[r²SCAN] As1 In6 P3 Sb2 (space group No. 156), under uniaxial strain of +1% in the [0001] direction: volume = 29.4 Å³/atom
[r²SCAN] Si2 Sn3 (space group No. 166), external pressure of 1 GPa: volume = 28.2 Å³/atom
[vdW-DF-cx] stannite copper cadmium tin sulfide: volume = 21.4 Å³/atom
[r²SCAN] Cd2 Hg5 S4 Se3 (space group No. 160): volume = 27.4 Å³/atom
[MACE-MPA-0 (machine-learned potential)] Au2 Ca1 Se4 Si1 (space group No. 23): volume = 28.4 Å³/atom
[GGA-PBEsol] La2 Mg1 O6 Zr1 (space group No. 148): volume = 13.0 Å³/atom
[GFN1-xTB (tight binding)] TiSe2 (space group P42/mnm) (remark: doubtful: it relaxed to a cell whose proportions differ from the given one's by over 8%): volume = 21.1 Å³/atom; vs measured: TiSe2 (P-3m1): volume = 21.60 Å³/atom (diffraction)
[PET-OMat-S (machine-learned potential)] Ag2 S3 Se1 Sn1 Sr1 (space group No. 1), under uniaxial strain of +1.5% in the [010] direction: volume = 25.8 Å³/atom
[SG4] Ag1 Au4 In1 Sn2 (space group No. 25): volume = 19.4 Å³/atom
[PET-OMat-S (machine-learned potential)] Co1 Fe3 S6 (space group No. 148): volume = 14.5 Å³/atom
[r²SCAN] Ca4 Na1 O12 Ta3 (space group No. 229): volume = 12.9 Å³/atom
[GGA-PBEsol] Ge1 Ni4 Ti1 Zn2 (space group No. 123), P4/mmm atomic arrangement with 67% mixed pairs: volume = 12.0 Å³/atom
[GGA-PBEsol] Ag2 Eu1 Ga2 (space group No. 139): volume = 20.1 Å³/atom
[PET-OMat-S (machine-learned potential)] Cu2 Mn1 Rh5 (space group No. 139), ε_biax = +1.6% in the (100) plane: volume = 13.6 Å³/atom
[GGA-PBEsol] C2 N2 Nb1 Ti3 (space group No. 166): volume = 9.9 Å³/atom
[GGA-PBEsol] Ba2FeTaO6 (barium iron tantalate) (space group No. 123) (remark: not the ground state): volume = 13.1 Å³/atom
[MACE-MPA-0 (machine-learned potential)] Mn1 Pb3 Ru4 (space group No. 139), ε_biax = +1.6% in the (001) plane: volume = 17.5 Å³/atom
[SevenNet-0 (machine-learned potential)] C1 N1 Nb1 Zr1 (space group No. 51), ε_biax = +0.5% in the (001) plane: volume = 12.0 Å³/atom
[rev-vdW-DF2] Hf1 S2 Sn1 Te2 (space group No. 164): volume = 26.1 Å³/atom
[HSE] Al1 B1 Na2 Se4 (space group No. 82): volume = 23.0 Å³/atom
[PET-MAD-S 1.6 (machine-learned potential)] In6S7 (hexaindium heptasulfide) (space group No. 11): volume = 23.3 Å³/atom; vs measured: volume = 22.86 Å³/atom (diffraction)
[GGA-PBEsol] Mo5 Ti2 (space group No. 12): volume = 15.3 Å³/atom
[PET-MAD-S 1.6 (machine-learned potential)] Ag3 Ga2 Se6 Tl1 (space group No. 82): volume = 26.2 Å³/atom
[PET-OMat-S (machine-learned potential)] hexagonal Laves phase Mn2Co3Ge (space group P63/mmc), -0.5% biaxial strain in the (11-20) plane: volume = 12.5 Å³/atom